Simulation summary

DFT (PBEsol) gives YGaO2S [#99] a compression modulus of 115 GPa.
DFT (PBEsol) gives Mo2Si3C5 [R3m] (-1.5% uniaxial strain along [0001], other dimensions held) (remark: without LO-TO splitting) a maximum zone-center phonon frequency (no LO-TO splitting) of 814 cm⁻¹.
DFT-LDA gives Li2AgAuSnS4 [#23] (remark: doubtful) a directionally averaged hole effective mass (harmonic mean) of 0.401 m0.
Experiment gives unstrained GaSe (R3m) a band gap of 2.1 eV (Photoluminescence). PBE0 predicts that 3R-gallium selenide (+1.6% strain along [11-20], no Poisson relaxation) has a calculated E_gap of 2.3 eV.
DFT (PBEsol) predicts that Rb2PdSSe [#44] (remark: without LO-TO splitting) has a maximum zone-center phonon frequency (no LO-TO splitting) of 311 cm⁻¹.
DFT-LDA gives InGa4P4Sb [R3m] a formation energy of -0.2 eV/atom.
PBEsol+DMFT gives WCo3AlCu [I4/mmm] a largest persistent d-electron local moment in the paramagnet of 0.456 μ_B, a largest unscreened (instantaneous) d-shell local moment of 1.441 μ_B and a QP mass enhancement of 1.554.
When Y2Si2O7 (C2/m) is measured, a = 6.873, b = 8.97, c = 4.718 Å (298 K, on the paper's own axes). When unstrained Y2Si2O7 (β, C2/m) is measured, the density is 4.02 g/cm³ (theoretical (X-ray) density). r2SCAN meta-GGA gives β-Y2Si2O7 [C2/m] (+1% biaxial strain in the (001) plane) a cell length a of 6.953 Å, a b-axis lattice constant of 9.081 Å, a c-axis length of 4.684 Å, a mass per unit volume of 3.973 g/cm³, a mean NN distance of 1.744 Å and a shortest Y nearest-neighbour distance of 2.256 Å.
r2SCAN meta-GGA predicts that RbNaCa2AsSb [P4mm] has an average electron effective mass of 0.55 m0.
EAM (force field) gives Ta5W [P4/mmm] a lowest zone-center optical phonon frequency (negative if imaginary) of 73.75 cm⁻¹.
DFT-LDA predicts that Zr6PtZn [#200] has a mean density of states in a window of roughly ±0.2 eV centred on E_F of 1.262 states/eV per atom.
r2SCAN meta-GGA gives MgCdSTe [Pmm2] a volume of 29 Å^3/atom.
HSE06 hybrid DFT gives Cs2B2ZrO6 [#166] a formation energy of -2.7 eV/atom.
r2SCAN meta-GGA gives ordered GeS1.75Te0.25 [#160] a formation energy of -0.2 eV/atom.
DFT (PBEsol) predicts that Sr2As2O2Se3 [#12] has a formation energy of -1.5 eV/atom.
r2SCAN meta-GGA gives Li2CdSnTeSe3 [#8] a volume of 28 Å^3/atom.